(100) orthorhombic Hf₂ZrN surface (space group No. 65), 7.2 Å film / r2SCAN+SOC / DOS near E_F (about ±0.2 eV) 0.769 states/eV per atom
TaCo2Al (space group Fm-3m) / DFT (r2SCAN) / DOS near E_F (about ±0.4 eV) 0.209 states/eV per atom / highest spin magnetic moment among all atomic sites 1.171 μ_B [experiment: ordered moment = 0.75 μB (for Co)]